With r2SCAN+D3(BJ), we obtain for Hf₃SSe₅ [P3m1] a length of lattice vector a of 3.724 Å and a lattice parameter c of 18.43 Å.
Calculations on the neutral V_Hf defect in a sheet of ordered Hf₀.₅Zr₀.₅Se₂ (24-atom cell) with PBEsol yield an E_vac − EF of 5.8 eV.
With rev-vdW-DF2, we obtain for an atomically thin sheet of ordered WS₀.₅Se₁.₅ [P2/m] (2 layers) a valence band maximum below the vacuum level of 5.4 eV.
With PET-OMat-S (machine-learned potential), we obtain for Si6C3SnGe2 [Cm] an enthalpy of formation of 0.4 eV atom⁻¹.
Calculations on the (11-20) surface plane of ordered Hf₀.₅Ti₀.₅Si [R-3m] (7.6 Å film) with PBEsol yield an average nearest-neighbor distance of 2.545 Å, a geometric slab thickness excluding atomic radii of 6.206 Å and a shortest nearest-neighbor distance of 2.339 Å.
With rev-vdW-DF2, we obtain for SnPtSSe₃ [C2/m] a hole conductivity effective mass (directional harmonic mean) of 0.299 m_0, a Voigt–Reuss–Hill shear modulus of 23.94 GPa, an isotropic Young's modulus in the Voigt–Reuss–Hill (VRH) scheme of 59.66 GPa and a Poisson's ratio (Hill) of 0.246.
Calculations on an atomically thin sheet of FeC₂N₂Te₂ [C2/m] (2 layers) with rev-vdW-DF2 (remark: doubtful) yield a hole conductivity effective mass (directional harmonic mean) of 1.743 m_0.
Calculations on the neutral Hᵢ defect in BN [Fmm2] (under +0.75% of biaxial strain in the (010) plane, 24-atom cell, B-rich) with MS2 (remark: doubtful: it includes the strain energy of another functional's geometry) yield an energy of formation of 3.4 eV.
Calculations on Y₃In₃AlGaN₈ [Cm] with PET-OMAD-S (machine-learned potential) yield an enthalpy of formation of -0.7 eV atom⁻¹.
Calculations on a sheet of Ti2N2ClBr [Pmm2] (2 layers) with r2SCAN+rVV10 yield an energy of cleavage of 0.3 J/m^2.
Calculations on the (001) surface plane of B31 MnP (5.8 Å film) with SevenNet-0 (machine-learned potential) yield a specific surface energy of 1.5 J/m^2.
Calculations on the (110) surface plane of Li₃As [Fm-3m] (10.8 Å film) with PBE+D3(BJ) yield a valence band maximum below the vacuum level of 4.0 eV.
With PBEsol, we obtain for ordered In₀.₈Ga₀.₂Sb₀.₄P₀.₆ [Cm] an atomic volume of 28 Å³ per atom.
Calculations on CoFe [Cmmm] with PBEsol yield an atomic volume of 11 Å³ per atom. As measured, CoFe (Pm-3m) has a volume of 11.66 Å³/atom (diffraction).
Calculations on the neutral V_Ti defect in TiIrO₄ [I-4m2] (30-atom cell) with PBE yield an average DOS within approximately ±0.4 eV of the Fermi level of 0.582 states/eV per atom.
Calculations on A15 Nb₃Si with PBEsol yield a Voigt–Reuss–Hill shear modulus of 89.67 GPa, an isotropic Young's modulus in the Voigt–Reuss–Hill (VRH) scheme of 233.4 GPa, a c11 of 348.3 GPa, a c12 of 119.9 GPa, a c44 of 76.24 GPa and a Poisson's ratio (Hill) of 0.301.
Calculations on Al3Ga2AsSb4 [Cm] with PBE yield a hole conductivity effective mass (directional harmonic mean) of 0.114 m_0.
Calculations on the (100) surface plane of anti-Ruddlesden-Popper Sr₄Sb₂O (7.4 Å film) with PBEsol yield a specific surface energy of 0.8 J/m^2.
With r2SCAN, we obtain for ordered Hf₀.₂₅Ti₀.₇₅Si₂ [C222] an average DOS within approximately ±0.4 eV of the Fermi level of 0.308 states/eV per atom.
Calculations on a (001) film of InTe (about 9 Å thick) with PBE yield a length of lattice vector a of 4.441 Å, an average nearest-neighbor distance of 3.109 Å and a thickness excluding van der Waals radii of 6.640 Å.
With PBE, we obtain for the neutral V_Cd defect (site 4 of 4) in ordered Cd₀.₅Zn₀.₅S [P3m1] (48-atom cell) (remark: doubtful: the moment doesn't fit the electron count, so bands are partly filled on this k-mesh) a net spin magnetization integrated over the cell of 1.501 μB and a highest spin magnetic moment among all atomic sites of 0.208 μB.
Calculations on a (10-10) film of NiTe (about 10 Å thick) with LDA yield an average DOS within approximately ±0.2 eV of the Fermi level of 0.582 states/eV per atom.
Calculations on Sb₃N₅ [Cmcm] with rSCAN yield a theoretical electronic band gap of 0.7 eV.
Calculations on SnGe₂Te₃ [Cm] with HSE06@PBE yield a theoretical largest Eg near the Fermi energy of 0.761 eV and a theoretical energy gap between occupied and unoccupied states of 0.761 eV.